Simulation summary

We ran rev-vdW-DF2 on VS2 [#166] and found that its electronic density of states near the Fermi level (within about 0.2 eV) is 0.730 states/eV per atom, its Fermi velocity averaged over the Fermi surface is 3.081 10⁵ m/s, its unscreened plasma energy averaged over polarisation directions is 3.630 eV, its unscreened plasma energy in the basal plane is 4.253 eV, its c-axis Drude plasma frequency is 1.828 eV and its ρ × λ (directional average) is 13.00 10⁻¹⁶ Ω m². When ZrTi7N4 [Cm] is calculated with GFN1-xTB (tight binding) (remark: doubtful: it relaxed to a cell whose proportions differ from the given one's by over 8%; without LO-TO splitting), the highest Γ-point phonon frequency is 418 1/cm. We ran PET-OMat-S+D3(BJ) (machine-learned potential) on ordered SnS0.5Se1.5 [#156] (under biaxial strain of -1% in the (0001) plane) and found that its volume is 24.6 A^3/atom. When ordered In0.5Ga0.5Se0.5Te0.5 [#160] (under biaxial strain of -1.5% in the (0001) plane) is calculated with HSE06@PBE, the calculated lowest direct band-gap energy E_dir is 1.121 eV. We ran WC on MoZrN2 [P-6m2] (on the lattice of HfZrN2) and found that its electronic density of states near the Fermi level (within about 0.2 eV) is 0.667 states/eV per atom. When InBN2 [#166] is calculated with PBEsol, the volume is 8.8 A^3/atom. We ran PBE on Ag9InGeBi [#156] and found that its volume is 19.4 A^3/atom. When PbI2 [Cmce] is calculated with GW (G0W0 from PBE), the calculated VBM–CBM gap is 3.12 eV. Experimentally, PbI2 (hexagonal, P-3m1) has a band gap of 2.3 eV (300 K, direct). We ran PBE on Ni2RuPtSi4 [#6] (under biaxial strain of -0.8% in the (001) plane) and found that its lattice parameter along the a axis is 5.409 angstrom, its b is 3.164 angstrom, its unit cell dimension c is 6.223 angstrom, its mass density is 8.199 g/cm³, its average nearest-neighbor distance is 2.356 angstrom and its minimum first-shell coordination distance d_min of Ni is 2.299 angstrom. When NiCoSrBaO5 [#47] (at a pressure of 8 GPa) is calculated with PBE+U (remark: doubtful: the run may have ended in a false, metastable or unconverged electronic or spin state), the net spin moment is 0.55 Bohr magnetons per atom. We ran mBJ on spinel Rh2CoO4 (under biaxial strain of -1% in the (001) plane) and found that its largest atomic spin magnetic moment is 2.740 μB. Experimentally, unstrained Rh2CoO4 (cubic spinel, Fd-3m) has an ordered moment of 3.11 μB (for Co, 4 K, neutron powder diffraction). We ran rev-vdW-DF2 on TeI2 [#136] and found that its calculated VBM–CBM gap is 0.52 eV. We ran LDA on MgGeN2 [#166] (under biaxial strain of +2% in the (0001) plane) and found that its calculated VBM–CBM gap is 1.97 eV. Experimentally, MgGeN2 (Pna21) has a band gap of 4.28 eV (film, optical transmittance). When β-tridymite SiO2 [#194] (under biaxial strain of -3% in the (11-20) plane) is calculated with PBE, the volume is 17.1 A^3/atom. In experiments on unstrained SiO2 (P63/mmc), the volume is 15.23 Å³/atom (diffraction). When ordered HgSe0.5Te0.5 [#115] is calculated with PBE, the lattice parameter along the a axis is 4.582 angstrom, the unit cell dimension c is 6.448 angstrom, the mass density is 7.455 g/cm³, the average nearest-neighbor distance is 2.773 angstrom and the shortest Hg–X distance (X any atom) is 2.744 angstrom. When SnSi5Ge6 [#25] (-0.5% axial strain in the [100] direction) is calculated with HSE06 (remark: doubtful: the step to a band edge, which was taken from another method's bands, may not hold here), the calculated VBM–CBM gap is 0.80 eV. We ran GW (G0W0 from PBE) on ordered Mg0.5Zn0.5O [#156] (-3% axial strain in the [0001] direction) and found that its calculated lowest direct band-gap energy E_dir is 3.620 eV. Measurements on Mg0.5Zn0.5O (alloy, P63mc) find a band gap of 4.5 eV (film). When ordered Mg0.25Zn0.75O [#156] (under biaxial strain of -0.75% in the (10-10) plane) is calculated with PBE, the volume is 12.3 A^3/atom. When AlScInN3 [#156] is calculated with WC (remark: doubtful: it includes the strain energy of another functional's geometry), the ΔE_f is -1.19 eV per atom. We ran PET-OMat-S (machine-learned potential) on BiSbO4 [#65] and found that its lowest zone-center optical phonon frequency (negative if imaginary) is 90.13 1/cm. When AlBAs2 [#156] is calculated with PBE, the calculated VBM–CBM gap is 0.27 eV. When ordered Ga0.75Al0.25P0.5As0.5 [#42] is calculated with PBE, the volume is 22.2 A^3/atom. When Mg4As2O9 [#147] is calculated with PBE, the calculated lowest direct band-gap energy E_dir is 1.502 eV. We ran r2SCAN+D4 on ordered Mg0.2Zn0.8O [#12] (under biaxial strain of -0.5% in the (001) plane) (remark: doubtful) and found that its directionally averaged hole effective mass (harmonic mean) is 0.886 m_0.